rhombohedral bismuth(11-20) surface in R-3m, 13.7 Å film by WC => density of states within about 0.2 eV of the Fermi level 0.318 states/eV per atom
Mg₂SnSiO₆ in R3, Ga on the Si site (GaSi), 1 in 4 by DFT (LDA) (remark: doubtful: it includes the strain energy of another functional's geometry) => substitution energy 5.0 eV
Ge₅STe₄ in Cm by PET-OMat-S (machine-learned potential) => volume 27 Å³/atom
CdZnNF in P3m1 by DFT-PBEsol => elastic Debye temperature 244.9 K
Ti₃MoAl₈ in Amm2, neutral C at an interstitial site (Cᵢ), 36-atom cell, from the pure elements by PET-OMat-S (machine-learned potential) => formation energy 0.2 eV
lutetium(III) oxide (Lu₂O₃) in Ia-3, neutral Lu vacancy (VLu) (site 2 of 2), 40-atom cell by DFT (LDA) => computed widest gap near the Fermi level 4.147 eV, computed gap between filled and empty levels 0.000 eV; vs expt.: undoped Lu2O3 (cubic, Ia-3): band gap 5.8 eV
L21 TiFe₂Sn by DFT (LDA) => lattice constant a 5.903 Å, density 8.987 g/cm³, mean distance to the nearest neighbour 2.556 Å, mean distance from Sn to its 8 nearest neighbours 2.556 Å; vs expt.: a = 6.065 Å (L2_1 full Heusler, 300 K, synchrotron powder XRD)
PdTa₂Se₅ in Cmcm, nanosheet, 2 layers by optB88-vdW => work function 5.2 eV
SnSSe in P3m1, P on the S site (PS) (site 2 of 3), 1 in 12 by PBE+D3(BJ) => substitution energy 1.9 eV
M'-yttrium tantalate(010) surface in P2/c, 10.8 Å film by DFT-PBEsol => surface energy 0.7 J/m2
tin carbide (SnC) in P6₃mc, (10-10) slab, 9.2 Å film, hydrogen-capped by DFT-PBE (remark: doubtful: it includes the strain energy of another functional's geometry) => surface energy relative to the bulk and H2 molecules -0.186 J/m²
fluorite-type strontium chloride(111) surface in Fm-3m, 12.0 Å film by DFT-PBEsol (remark: doubtful) => mean distance to the nearest neighbour 2.990 Å, shortest distance between two atoms 2.975 Å
L10 PdAu by DFT-PBE => volume 17 Å³/atom
SiGe(100) surface in Pmna, 6.0 Å film, hydrogen-capped by HSE06@PBE => electron affinity 3.1 eV
zinc-blende gallium(III) phosphide in F-43m by MACE-MPA-0 (machine-learned potential) => volume 21 Å³/atom; vs expt.: volume 20.24 Å³/atom (diffraction)
shandite-type Ni₃Sn₂S₂ in R-3m, neutral S vacancy (VS), 28-atom cell, from the pure elements by DFT-PBE => formation energy 2.0 eV
Sn₂Si₅Ge₇ in Imm2, neutral Si-on-Sn antisite defect (SiSn), 28-atom cell, from the pure elements by DFT-PBE (remark: doubtful: it includes the strain energy of another functional's geometry) => formation energy -0.3 eV
Sn₄S₅Te₃ in Cm by revPBE+D3(BJ)+SOC => density of states within about 0.4 eV of the Fermi level 0.200 states/eV per atom
Mn2GaB in Pmn21 by DFT-PBEsol => volume 11 Å³/atom
Zn₄Sn₂SiGeN₈ in P1 by DFT-PBE => hole mass (harmonic mean over directions) 0.461 m_e
Pb₄SnS₅ in Immm, neutral Pb vacancy (VPb) (site 2 of 2), 30-atom cell, from the pure elements by DFT-r2SCAN => formation energy 1.4 eV
LaPt₂GeSi(100) surface in P4/nmm, 4.4 Å film by PW91 => density of states within about 0.2 eV of the Fermi level 0.745 states/eV per atom
TiOBr in Pmmn by DFT (LDA) => formation energy -2.5 eV/atom
anhydrite II (calcium sulphate), Ag on the Ca site (AgCa), 1 in 8 by DFT-r2SCAN => net spin moment of the cell 1 μB, largest spin moment on one atom 0.487 μB